{"compound": "Heusler Co₂FeIn", "method": "DFT-PBE", "mean Fermi velocity [10⁵ m/s]": 5.270, "largest spin moment on one atom [μB]": 2.829}
{"compound": "Li₄SrSe₂F₂", "space_group": "P4/mmm", "method": "PBE+D3(BJ)", "volume [Å³/atom]": 20.9}
{"compound": "CaFeSn", "space_group": "Imm2", "method": "DFT-PBE", "largest spin moment on one atom [μB]": 2.590}
{"compound": "GaAlAsSb", "space_group": "R3m", "method": "revTPSS", "calculated smallest direct gap [eV]": 0.456}
{"compound": "Si₃CGe₂", "space_group": "P3m1", "system": "(0001) biaxial strain, ε = +0.75%", "method": "DFT-PBEsol", "strain normal to the (0001) plane [%]": -0.294}
{"compound": "TmCo2Si", "space_group": "Pnma", "method": "DFT-PBE", "formation energy [eV/atom]": -0.55}
{"compound": "ZrTa₃C₄", "space_group": "R3̄m", "method": "DFT-PBE", "density [g/cm³]": 12.18, "mean distance to the nearest neighbour [Å]": 2.253, "lattice constant a [Å]": 3.202, "lattice constant c [Å]": 31.43, "mean distance from the Ta site to its 6 nearest neighbours [Å]": 2.246}
{"compound": "K₃Re₂OBr₁₀", "space_group": "I4/mmm", "system": "uniaxial [001] strain of -2%", "method": "DFT-PBEsol", "largest spin moment on one atom [μB]": 1.102, "energy relative to the unstrained cell [meV/atom]": 0.456, "uniaxial stress, positive in tension [GPa]": -0.275}
{"compound": "W₃Ta₅", "space_group": "P2/m", "method": "EAM (force field)", "shear modulus (Hill average) [GPa]": 94.91, "Young's modulus (Hill average) [GPa]": 250.1, "Poisson's ratio (Hill average)": 0.318, "longitudinal speed of sound in a polycrystal [km/s]": 4.484, "transverse speed of sound in a polycrystal [km/s]": 2.318, "elastic Debye temperature [K]": 299.8}
{"compound": "Mg₂SnGeO₆", "space_group": "R3", "system": "uniaxial [112̄0] strain of +2%", "method": "revPBE+D3", "electron effective mass [m_e]": 0.30}
{"compound": "SrAlSn", "space_group": "P6₃/mmc", "method": "DFT-r2SCAN", "remark": "without LO-TO splitting", "highest zone-center phonon [cm-1]": 291}
{"compound": "YTaO₄", "space_group": "P2₁/c", "method": "HSE06@PBE", "calculated smallest direct gap [eV]": 5.747, "experiment": "YTaO4 (C2/c): band gap 5.0 eV (transmittance)"}
{"compound": "In₃AlSb₄", "space_group": "Cm", "method": "DFT-r2SCAN", "lattice constant a [Å]": 29.96, "lattice constant b [Å]": 4.578, "lattice constant c [Å]": 7.903, "density [g/cm³]": 5.281, "mean distance to the nearest neighbour [Å]": 2.772}
{"compound": "InGaS₂", "space_group": "P6̄m2", "system": "(0001) biaxial strain, ε = +1.5%", "method": "MACE-MPA-0+D3(BJ) (machine-learned potential)", "volume [Å³/atom]": 25.0}
{"compound": "AlNbO₄", "space_group": "Pnc2", "method": "DFT-PBEsol", "lattice constant a [Å]": 4.825, "lattice constant b [Å]": 4.603, "lattice constant c [Å]": 5.449, "density [g/cm³]": 5.046, "mean distance to the nearest neighbour [Å]": 1.886, "shortest distance from Al to its first shell of neighbours [Å]": 1.847}
{"compound": "Ge3Si3N8", "space_group": "C2", "system": "+4.5% shear strain between [010] and [001]", "method": "DFT (LDA)", "electron effective mass [m_e]": 0.44}
{"compound": "Cd₂SeTe", "space_group": "R3m", "system": "(0001) biaxial strain, ε = +3%", "method": "DFT-PBE", "lattice constant a [Å]": 4.672, "lattice constant c [Å]": 43.37, "density [g/cm³]": 5.243, "mean distance to the nearest neighbour [Å]": 2.766, "shortest distance from Cd to its first shell of neighbours [Å]": 2.687, "longest distance from Cd to its first shell of neighbours [Å]": 2.867}
{"compound": "La₂RuAlO₆", "space_group": "P4/mmm", "method": "DFT (LDA)", "density of states within about 0.2 eV of the Fermi level [states/eV per atom]": 0.352}
{"compound": "Na₂TiO₃", "space_group": "C2/c", "system": "uniaxial [001] strain of +0.5%", "method": "r2SCAN0", "calculated smallest direct gap [eV]": 6.177}
{"compound": "MnP-type PdSi", "space_group": "Pnma", "method": "DFT-PBE", "density [g/cm³]": 7.422, "mean distance to the nearest neighbour [Å]": 2.457, "lattice constant a [Å]": 5.618, "lattice constant b [Å]": 3.459, "lattice constant c [Å]": 6.194, "mean distance from the Pd site to its 6 nearest neighbours [Å]": 2.530, "experiment": "density 7.62 g/cm³ (MnP type, X-ray density), a = 5.599, b = 3.381, c = 6.133 Å (diffraction, on the paper's own axes)"}
{"compound": "Ru₂CoPdSi₈", "space_group": "R3̄m", "method": "SevenNet-0 (machine-learned potential)", "formation energy [eV/atom]": -0.40}
{"compound": "KLaCd2O4", "space_group": "P4/mmm", "system": "+0.5% uniaxial strain along [100]", "method": "DFT-PBEsol", "density of states within about 0.2 eV of the Fermi level [states/eV per atom]": 0.096, "energy relative to the unstrained cell [meV/atom]": 0.116, "uniaxial stress, positive in tension [GPa]": 0.564}
{"compound": "VSiC₂", "space_group": "P6₃mc", "system": "uniaxial [11̄00] strain of -2.25%, laterally clamped", "method": "vdW-DF-cx", "calculated band gap [eV]": 0.00}
{"compound": "Re₂W₃S₅Se₅", "space_group": "Cm", "method": "PBE+D3(BJ)", "density [g/cm³]": 8.725, "mean distance to the nearest neighbour [Å]": 2.428, "lattice constant a [Å]": 12.63, "lattice constant b [Å]": 3.167, "lattice constant c [Å]": 14.73, "β of the conventional cell [°]": 107.1}
{"compound": "HfSnSe4", "space_group": "P-3m1", "method": "optB88-vdW", "electron effective mass [m_e]": 0.37}
{"compound": "ZrO2", "space_group": "Pbcn", "system": "on the lattice of TiO2", "method": "DFT-PBEsol", "remark": "doubtful", "calculated smallest direct gap [eV]": 3.839, "experiment": "unstrained ZrO2 (monoclinic, P21/c): smallest direct gap 5.3 eV (electron energy loss spectroscopy)"}
{"compound": "LiNbO3-type MgSiO₃", "system": "uniaxial [11̄00] strain of -1.6%", "method": "DFT-PBEsol", "energy relative to the unstrained cell [meV/atom]": 2.763, "uniaxial stress, positive in tension [GPa]": -6.567}
{"compound": "La₂CdS₄", "space_group": "I4̄2d", "method": "PET-MAD-S 1.6 (machine-learned potential)", "formation energy [eV/atom]": -1.98}
{"compound": "B2 RuAl", "space_group": "Pm3̄m", "method": "DFT-PBE", "volume [Å³/atom]": 13.6, "experiment": "volume 13.39 Å³/atom (diffraction)"}
{"compound": "LuSnPBr", "space_group": "R3m", "method": "rVV10", "formation energy [eV/atom]": -0.93}
{"compound": "γ-CuTi-type TiAg", "system": "uniaxial [100] strain of +1.5%", "method": "PET-MAD-S 1.6 (machine-learned potential)", "remark": "without LO-TO splitting", "highest zone-center phonon [cm-1]": 308}
{"compound": "hexagonal BN", "system": "initial space group P63/mmc", "method": "DFT (LDA)", "remark": "doubtful: it includes the strain energy of another functional's geometry", "energy relative to the wurtzite structure [meV/atom]": 48.01}